First-principles data

Crystal; Space group; System; Method; Remark; Calculated energy gap [eV]; lab value
h-BN; P6_3/mmc; at 2 GPa; r2SCAN0; -; 6.59; BN (hexagonal, P63/mmc) at ambient pressure: band gap 6.4 eV (approximate)
orthorhombic NiSn4; Fmmm; -; DFT-HSE06; -; 0.00; -
tetragonal Ga4AlSb5; I-4; -; DFT-HSE06; -; 1.03; Al0.2Ga0.8Sb (alloy, F-43m): band gap 0.94 eV (300 K, cast ingot, p-type 8.6e17 to 2.8e18 cm-3, optical)
tetragonal HgBe4S5; I-4m2; -; r2SCAN+D4; -; 2.46; -
orthorhombic In3Al2As2Sb3; Imm2; -; DFT (LDA); doubtful: the gap is so narrow that the bands may be crossed or inverted; 0.14; -
trigonal BiGaWO6; P312; -; RS-DDH; -; 2.84; -
Ti4Ga3Hg; I4/mmm; on the lattice of Ti4Cu3Hg; BEEF-vdW; -; 0.00; -
monoclinic Ga2S2Te; Cc; +1.5% uniaxial strain along [100]; DFT-r2SCAN; -; 2.17; -
monoclinic BiTaO4; C2; -; DFT-HSE06; doubtful; 3.34; BiTaO4 (P-1): band gap 3.06 eV (powder, UV-vis diffuse reflectance)
trigonal Sb3AlN3P; P3m1; -; DFT-HSE06; -; 0.00; -
cubic Ba2AlTaO6; Fm-3m; -; DFT (LDA); -; 3.56; -
tetragonal TiIrRuGe; I-4m2; -; DFT-HSE06; -; 0.00; -
orthorhombic CaO2; Immm; -2.25% biaxial strain in the (100) plane, other dimensions held; DFT-HSE06; -; 4.12; -
tetragonal Li2Be2PSb; P4mm; on the lattice of Li2Be2PAs; PBEsol+D3; -; 0.66; -
cubic Nb2CrMn; Fm-3m; +2% uniaxial strain along [001], other dimensions held; DFT-HSE06; -; 0.00; -
monoclinic Y4SiSeS2; P2/m; -; rSCAN; -; 0.00; -